| formula | symmetry | functional | lattice constant a [Å] | lattice constant b [Å] | lattice constant c [Å] | experiment |
|---|---|---|---|---|---|---|
| H2MnOCl2 | Pnma | r²SCAN | 9.012 | 3.688 | 11.51 | a = 9.034, b = 3.687, c = 11.536 Å (298 K, diffraction, on the paper's own axes) |